Simulation summary

W2Re2S5Te3 [P3m1], +1% biaxial strain in the (0001) plane by r2SCAN+D3(BJ) => ε_zz (z normal to the (0001) plane) -0.541 %
Ge2 Nb3 Si1 V3 [P-62m], ferromagnetic by OFR2 (remark: doubtful: it includes the strain energy of another functional's geometry) => enthalpy of formation -0.51 eV/atom
C6H16Ga2Cl4N2 [P-1] by sX-LDA => computed minimum direct band gap 5.936 eV
CdTiSi2O7 [C2] by MACE-MPA-0 (machine-learned potential) (remark: without LO-TO splitting) => highest phonon wavenumber at q = 0 (without LO–TO splitting) 977 cm-1
Ni3AuIn2 [P6/mmm] by LDA+SOC => mean density of states in a window of roughly ±0.2 eV centred on E_F 0.778 states/eV per atom
Al3 Hf2 Ti2 [P6/mmm], under uniaxial strain of -1.5% in the [1-100] direction by SCAN+rVV10 => volume 17.1 Å3/atom
hexagonal lanthanum oxide, strained +3.6% in shear between [11-20] and [1-100] by r2SCAN meta-GGA => computed band gap E_g 4.19 eV; vs measured: unstrained La2O3 (P-3m1): band gap 6.0 eV (approximate)
Zn2AlNSe2 [Cmc21] by r2SCAN meta-GGA => harmonic mean of the directional hole effective masses 0.471 m_e
Hf1 Ni2 Pd1 Si4 [Pm], under uniaxial strain of -1.2% in the [001] direction by DFT-LDA => mean density of states in a window of roughly ±0.2 eV centred on E_F 0.416 states/eV per atom
O [I4/mmm] by DFT-LDA => mean density of states in a window of roughly ±0.2 eV centred on E_F 0.344 states/eV per atom, average v_F 6.177 10⁵ m/s
Ag1 Ca1 Sb1 [Pnma], (001) plane strained biaxially by +1.5% by HSE06 hybrid DFT => unit-cell edge length a 7.842 Å, unit-cell parameter b 4.671 Å, cell parameter along the c axis 8.390 Å, theoretical density 5.829 g/cm^3, mean nearest-neighbour (NN) spacing 2.974 Å, minimum first-shell distance around Sb 2.858 Å; vs measured: Ag1 Ca1 Sb1 (Pnma): a = 7.71, b = 4.598, c = 8.38 Å (powder XRD, on the paper's own axes)
Hf1 S1 Se2 Ta1 Te1 [C2/m], (010) plane strained biaxially by -1.6% by r2SCAN+D3(BJ) => volume 23.9 Å3/atom
La4SiGeBr4 [P2/m], +2.4% shear strain between [100] and [010] by B1WC => computed minimum direct band gap 0.916 eV
Al1 Na1 Se4 Zn2 [Ama2] by N12 => energy relative to the ordered I-42m structure 56.36 meV atom⁻¹
Ge1 S4 Sc6 Sn1 [C2/m] by SevenNet-0 (machine-learned potential) => volume 19.7 Å3/atom
C1 Ga2 Ti6 [P4/mmm] by rev-vdW-DF2 => computed band gap E_g 0.00 eV